Ni$_8$PtPdCo$_2$ (C2/m) by HSE12s → D(E) averaged from about 0.4 eV below to about 0.4 eV above E$_F$ 0.237 states/eV per atom, DOS spin polarization near E$_F$ -20.11 %, maximum spin magnetic moment on a single atom 2.578 μB
B1 SrO by DFT-HSE06 → computed energy gap 4.75 eV; vs lab value: band gap = 5.8 eV
CdPbSTe (R3m), -3% biaxial strain in the (0001) plane by MACE-MPA-0 (machine-learned potential) → average volume per atom 27.2 Å³ per atom
Ga$_4$Ta$_2$Sc (I4/mmm) by r²SCAN+D3(BJ)-ATM → average volume per atom 16.9 Å³ per atom
Zr2Sn (I4/mcm) by DFT-PBEsol → average volume per atom 22.2 Å³ per atom
SrBiFeNbO6 (R3), -1.5% biaxial strain in the (0001) plane by DFT-r2SCAN → average volume per atom 12.9 Å³ per atom
In3N2Sb (P31m), +1% uniaxial strain along [0001] by DFT-PBEsol → D(E) averaged from about 0.4 eV below to about 0.4 eV above E$_F$ 0.231 states/eV per atom, strain energy E$_s$ 0.697 meV/atom, uniaxial stress σ (positive in tension) 1.089 GPa
α-SnSe (Pnma) by DD-RSH-CAM → computed energy gap 0.96 eV; vs lab value: band gap = 0.9 eV (approximate)
MnFeCo3Ni3 (C2/m), on the lattice of MnFePd3Ni3 by SevenNet-0 (machine-learned potential) → Voigt–Reuss–Hill shear modulus 26.34 GPa, E$_{Hill}$ 72.60 GPa, VRH Poisson's ratio 0.378, isotropic aggregate V$_P$ 4.265 km s⁻¹, v$_t$ (polycrystal) 1.887 km s⁻¹, θ$_D$^el 269.6 K
InPdNiSrSi (Pma2) by AM05 (remark: doubtful: it includes the strain energy of another functional's geometry) → E$_f$ -0.57 eV atom⁻¹
LiLa2TaO6 (P21/c), at 6 GPa by DFT-PBEsol → electron effective mass m* 1.89 m_e
WVAs$_2$ (Pmc2$_1$) by MACE-MPA-0 (machine-learned potential) → average volume per atom 15.8 Å³ per atom
CrB$_3$ (R$\bar{3}$m), on the lattice of WB3 by DFT-HSE06 → computed energy gap 0.00 eV
SnRh$_{10}$Ge$_5$ (Pm), +1.5% biaxial strain in the (001) plane by DFT-HSE06 → computed energy gap 0.00 eV
GeNb$_2$C$_2$Sn (I$\bar{4}$m2) by DFT-PBEsol → D(E) averaged from about 0.2 eV below to about 0.2 eV above E$_F$ 0.861 states/eV per atom
BiZnAg (C2/m) by DFT-HSE06 → E$_f$ 0.03 eV atom⁻¹
TiInTlKCl$_6$ (R3), +2% biaxial strain in the (11-20) plane by DFT-r2SCAN → maximum spin magnetic moment on a single atom 0.871 μB, strain energy E$_s$ -0.013 meV/atom, mean in-plane stress σ$_∥$ (positive = tensile) 0.290 GPa
Ga$_4$AlNP$_4$ (R3m), -1.5% biaxial strain in the (0001) plane by DFT (LDA) → strain energy E$_s$ 5.441 meV/atom, mean in-plane stress σ$_∥$ (positive = tensile) -3.326 GPa
AlCoCu (P$\bar{6}$2m) by SevenNet-l3i5 (machine-learned potential) → compression modulus 139 GPa
VPrOSe$_2$ (C2/m), -1.5% biaxial strain in the (001) plane, other dimensions held by DFT-r2SCAN → magnetic moment 0.80 Bohr magnetons per atom
ZrBi$_2$Ag$_2$O$_4$Se$_2$ (I4/mmm), +0.75% biaxial strain in the (001) plane by mBJ → harmonic mean of the directional hole effective masses 0.705 m_e
MnS6F2 (C2/m) by r²SCAN+rVV10 → E$_f$ -0.87 eV atom⁻¹
Sn$_4$Au$_4$LaSr (P4mm) by DFT-PBEsol → average volume per atom 24.2 Å³ per atom
Ga$_6$Co$_6$Mn (Immm) by DFT-r2SCAN → E$_f$ -0.17 eV atom⁻¹
CoPt$_7$ (Fm$\bar{3}$m), on the lattice of Ru7Co by HISS → magnetic moment 0.61 Bohr magnetons per atom
MgTeMoO6 (P21212) by DD-r²SCANH → computed energy gap 4.86 eV
AlInSc$_3$N$_5$ (R3m), at 2 GPa by DFT-r2SCAN → average volume per atom 11.0 Å³ per atom
CoFeNi$_2$ (I$\bar{4}$m2) by DFT-r2SCAN → magnetic moment 1.52 Bohr magnetons per atom
Ni$_3$PtSr$_2$ (R$\bar{3}$m) by DFT-HSE06 → compression modulus 90 GPa
Nb$_6$TaZr (Amm2), +1.2% shear strain between [001] and [010] by PBEsol+DMFT → computed energy gap 0.00 eV
Ne (Fm$\bar{3}$m) by HSE06+D3 → computed energy gap 14.71 eV; vs lab value: Ne (Fm-3m): band gap = 21.58 eV (at an unstated temperature, by optical transmission, on a film)
Al$_2$Rh$_3$Fe (P4/mmm), -2.4% biaxial strain in the (001) plane, other dimensions held by DFT (LDA) → D(E) averaged from about 0.2 eV below to about 0.2 eV above E$_F$ 0.467 states/eV per atom, DOS spin polarization near E$_F$ -55.42 %, maximum spin magnetic moment on a single atom 2.880 μB, orbital magnetic moment of the most magnetic element 0.066 μB, strain energy E$_s$ 24.12 meV/atom, mean in-plane stress σ$_∥$ (positive = tensile) -13.32 GPa